Calculated properties

According to DFT-PBEsol, Fe4ZrMg (F-43m) has a ΔHf of -0.15 eV atom⁻¹. According to DFT-r2SCAN, Mo3In2N6 (P63/mcm) (spin-unpolarized) has an atomic volume of 11.4 Å³ per atom. According to DFT-r2SCAN, Mn2PrSi2 (I4/mmm) (remark: 4f moments left out) has a largest local moment of 3.46 Bohr magnetons, a saturation magnetization of 0.00 T, a spin polarization ratio at the Fermi energy (absolute value) of 0.00 % and a magnetic energy difference ΔE = E_other − EFM (lowest-energy other order) of -89 meV per magnetic atom. At the DFT-r2SCAN level, Hf2SiN4 (Imma) shows a mass per unit volume of 9.06 g cm⁻³, a decomposition energy ΔEd (compound minus competing phases) of 136 meV atom⁻¹ and a cohesive energy per atom of 6.76 eV atom⁻¹. At the PET-MAD, harmonic, on a structure that the potential relaxed and DFT didn't level, Mo2SnBa2N4 (P-1) shows a lowest Γ-point optical phonon frequency from a machine-learned potential (negative if imaginary) of 23 cm-1, a ML-potential frequency of the top Gamma-point phonon excluding the LO shift of 962 cm-1, a MLIP-predicted frequency of the softest cell-doubling mode (negative for an unstable mode) of -16 cm-1, a largest imaginary phonon frequency from a machine-learning potential (given as negative, 0 if none) of -16 cm-1 and a highest phonon frequency from a machine-learned interatomic potential of 962 cm-1. According to r2SCAN+rVV10, Ge2Te3 (P-31m) has a magnetic moment per atom of 0.00 Bohr magnetons per atom. According to DFT-r2SCAN, Bi3Ni3O11 (Pn-3) has a ΔHf of -1.06 eV atom⁻¹. At the DFT-PBEsol level, the (0001) facet of chromium germanium carbide MAX phase (P63/mmc) shows a surface formation energy of 2.05 J m-2. According to DFT-r2SCAN, InRuCa3P4 (P2/m) has a magnetic moment per atom of 0.00 Bohr magnetons per atom. According to DFT-r2SCAN, FeNbHfC (I4mm) has a mass per unit volume of 10.12 g cm⁻³, a cohesive energy per atom of 6.69 eV atom⁻¹ and a DOS at EF of 0.46 per eV per atom. At the r2SCAN+rVV10 level, the (120) surface of Rb3SbTe4 (Pnma) shows a surface formation energy of 0.25 J m-2. At the DFT-r2SCAN level, Pd2FeGe3 (Pnma) shows a mass per unit volume of 8.80 g cm⁻³, a cohesive energy per atom of 4.33 eV atom⁻¹ and a DOS at EF of 0.268 per eV per atom. According to DFT-r2SCAN, the (110) facet of WTaFeMnSr2Ba2O12 (P-4) has a surface formation energy of 1.18 J m-2. At the DFT-r2SCAN level, Co3Mo8N12 (P-31m) shows an atomic volume of 9.9 Å³ per atom. According to DFT-HSE06, double perovskite IrMgNd2O6 (remark: 4f levels left out) has a computed minimum vertical gap between the valence and conduction bands of 1.53 eV. According to DFT-HSE06, rock-salt SrO (Fm-3m) has a computed minimum vertical gap between the valence and conduction bands of 4.89 eV. In experiments on it, the smallest direct gap is 5.79 eV (at X, at an unstated temperature, by optical measurements, on a single crystal). At the r2SCAN+rVV10 level, PdReP2 (Pmn21) shows a mass per unit volume of 10.19 g cm⁻³, a decomposition energy ΔEd (compound minus competing phases) of 145 meV atom⁻¹, a cohesive energy per atom of 5.21 eV atom⁻¹ and a DOS at EF of 0.38 per eV per atom. At the DFT-r2SCAN level, PtNi9 (P4/mmm) shows a largest local moment of 0.85 Bohr magnetons, a saturation magnetization of 0.74 T, a spin polarization ratio at the Fermi energy (absolute value) of 76 % and a magnetic energy difference ΔE = E_other − EFM (lowest-energy other order) of 5 meV per magnetic atom. At the r2SCAN+rVV10 level, GeSeS (R-3m) shows a ΔHf of -0.21 eV atom⁻¹. According to DFT-PBEsol, PdCo2S4 (Imma) has a mass per unit volume of 5.64 g cm⁻³, a decomposition energy ΔEd (compound minus competing phases) of 54 meV atom⁻¹ and a DOS at EF of 0.51 per eV per atom. At the DFT-r2SCAN level, RuFeY2 (I4/mmm) shows an atomic volume of 20.5 Å³ per atom. At the DFT-r2SCAN level, Al2V5C3 (R-3m) shows a magnetic moment per atom of 0.00 Bohr magnetons per atom. According to DFT-r2SCAN, Gd3La13O23 (P3m1) (remark: the magnetic order is undecided) has a largest local moment of 6.88 Bohr magnetons, a saturation magnetization of 0.13 T and a magnetic energy difference ΔE = E_other − EFM (lowest-energy other order) of -10 meV per magnetic atom. At the DFT-r2SCAN level, GaYSr3N4 (P21/m) (spin-unpolarized) shows a ΔHf of -0.95 eV atom⁻¹. At the DFT-HSE06 level, Bi2LaK3Se6 (C2/m) shows a computed energy band gap of 2.69 eV. According to r2SCAN+U, Ti2SiO6 (P42/mnm) has a bulk modulus K of 254 GPa. At the r2SCAN+DMFT on the frontier bands at 600 K level, cubic perovskite SrCrO3 (Pm-3m) (bands: r2scan, kelvin: 600) shows an instantaneous local magnetic moment along one axis from DMFT on the frontier bands of 1.95 Bohr magnetons. According to r2SCAN+rVV10, CoZn3Te5 (P21/c) has a mass per unit volume of 6.16 g cm⁻³, a decomposition energy ΔEd (compound minus competing phases) of 68 meV atom⁻¹, a cohesive energy per atom of 2.86 eV atom⁻¹ and a DOS at EF of 0.17 per eV per atom. According to r2SCAN+U+rVV10, MoTa2O7 (Cm) (remark: the magnetic order is undecided) has a magnetic moment per atom of 0.07 Bohr magnetons per atom. At the r2SCAN+rVV10 level, the (100) facet of SnPb3AuKRbCs (P21/m) shows a surface formation energy of 0.29 J m-2. According to DFT-r2SCAN, the (22-1) facet of rubidium polyphosphate (C2/c) has a surface formation energy of 0.14 J m-2. At the DFT-r2SCAN level, the (111) facet of Ni3ScH (Pm-3m) (spin-unpolarized) shows a surface formation energy of 1.37 J m-2.